crystal  symmetry  case  theory  remark  result  experimental value
rhombohedral Ga2 P1 Sb1  R3m  ε_[0001] = +2.4%, uniaxial  DFT (r2SCAN)  -  density of states within about 0.2 eV of the Fermi level 0.021 states/eV per atom; energy relative to the unstrained cell 5.636 meV/atom; uniaxial stress, positive in tension 3.064 GPa  -
A15 Cr₃Pt  -  external pressure of 1.5 GPa  MS-B86bl  -  density of states within about 0.2 eV of the Fermi level 1.437 states/eV per atom  -
MgAlIn2  I-4m2  -3% biaxial strain in the (001) plane  DFT (r2SCAN)  -  density of states within about 0.2 eV of the Fermi level 0.376 states/eV per atom; mean Fermi velocity 13.64 10⁵ m/s; mean in-plane stress, positive in tension -0.961 GPa  -
trigonal C4 Si1 Ti2 V1  P3m1  lattice parameters set to WTi₂SiC₄ values  hybrid DFT (HSE06)  -  density of states within about 0.2 eV of the Fermi level 0.240 states/eV per atom  -
HfAu4Si  Cmmm  -  PBEsol+SOC  -  density of states within about 0.2 eV of the Fermi level 0.220 states/eV per atom  -
La2AgAuIn2Ga4  C2  +1.6% biaxial strain in the (001) plane  HSEsol+SOC  -  density of states within about 0.2 eV of the Fermi level 0.232 states/eV per atom  -
trigonal S3 Sn1 Te1 V1  P3m1  -  r2SCAN+D3(BJ)+SOC  -  density of states within about 0.2 eV of the Fermi level 0.610 states/eV per atom; largest spin moment on one atom 1.524 μB; largest orbital moment on one atom, in size 0.044 μB  -
tetragonal Ag2 Cu1 Nb1  P4/mmm  -  SOGGA  doubtful: a missing or small moment may come from starting with too little spin, or none  density of states within about 0.2 eV of the Fermi level 1.546 states/eV per atom; mean Fermi velocity 2.016 10⁵ m/s  -
orthorhombic Cu1 Ga1 Pd1 Ru1  Pmmm  -  DFT (LDA)  -  density of states within about 0.2 eV of the Fermi level 0.799 states/eV per atom; mean Fermi velocity 2.922 10⁵ m/s  -
orthorhombic Ir1 Nb1  Cmmm  -  DFT (r2SCAN)  -  density of states within about 0.2 eV of the Fermi level 0.760 states/eV per atom; mean Fermi velocity 4.413 10⁵ m/s  -
tetragonal Ge2 W3 Zr1  I4mm  -  hybrid DFT (HSE06)  -  density of states within about 0.2 eV of the Fermi level 0.264 states/eV per atom  -
orthorhombic Mg1 Ti2  Cmcm  lattice parameters set to Ti₂In values  DFT (r2SCAN)  -  density of states within about 0.2 eV of the Fermi level 1.252 states/eV per atom  -
tetragonal In1 Nb2 Ru3  P4/mmm  -  DFT (r2SCAN)  -  density of states within about 0.2 eV of the Fermi level 0.826 states/eV per atom; Drude plasma energy (mean over directions) 3.306 eV; Drude plasma energy (in the basal plane) 3.978 eV; Drude plasma energy (along c) 1.067 eV; resistivity times mean free path, ρλ (mean over directions) 14.52 10⁻¹⁶ Ω m²; resistivity times mean free path, ρλ (in the basal plane) 10.18 10⁻¹⁶ Ω m²  -
hexagonal C5 V4 W1  P6̄m2  lattice parameters set to WMo₄C₅ values  AM05  -  density of states within about 0.2 eV of the Fermi level 1.035 states/eV per atom; largest spin moment on one atom 0.012 μB  -
L12 CoPt₃  -  +1.5% (001) biaxial strain  DFT (r2SCAN)  -  density of states within about 0.2 eV of the Fermi level 0.802 states/eV per atom; mean Fermi velocity 4.107 10⁵ m/s; spin polarisation near the Fermi level -11.91 %; largest spin moment on one atom 2.296 μB; energy relative to the unstrained cell 6.006 meV/atom; mean in-plane stress, positive in tension 4.257 GPa  unstrained CoPt3 (Pm-3m): ordered moment 1.64 μB (for Co, polarized neutron diffraction)
cubic Ba1 Cu2  Fd3̄m  -  OFR2  -  density of states within about 0.2 eV of the Fermi level 0.360 states/eV per atom  -
cubic Rh3 Ru1  Pm3̄m  -  TPSS  -  density of states within about 0.2 eV of the Fermi level 1.214 states/eV per atom; mean Fermi velocity 5.125 10⁵ m/s  -
hexagonal Cu3 Ir3 V2  P6̄m2  lattice parameters set to V₂Ru₃Ir₃ values  LDA (VWN)  -  density of states within about 0.2 eV of the Fermi level 0.742 states/eV per atom  -
211 MAX phase Ta₂AlC  -  -  DFT (LDA)  -  density of states within about 0.2 eV of the Fermi level 0.337 states/eV per atom  -
hexagonal Au1 In1 Sn1  P6₃mc  -  DFT (LDA)  -  density of states within about 0.2 eV of the Fermi level 0.432 states/eV per atom  -
cubic Nb1 Ni3  Pm3̄m  -  hybrid DFT (HSE06)  -  density of states within about 0.2 eV of the Fermi level 0.764 states/eV per atom; spin polarisation near the Fermi level 93.69 %; largest spin moment on one atom 0.469 μB  -
tetragonal Nb1 Ni4  I4/m  -  optB86b-vdW  -  density of states within about 0.2 eV of the Fermi level 1.154 states/eV per atom  -
cubic Ba1 O3 Ta1  Pm3̄m  -  DFT (PBEsol)  -  density of states within about 0.2 eV of the Fermi level 0.229 states/eV per atom; Drude plasma energy (mean over directions) 4.960 eV; resistivity times mean free path, ρλ (mean over directions) 14.94 10⁻¹⁶ Ω m²  -
cubic Fe1 Ir7  Fm3̄m  external pressure of 5 GPa  hybrid DFT (HSE06)  not the ground state; doubtful  density of states within about 0.2 eV of the Fermi level 0.628 states/eV per atom  -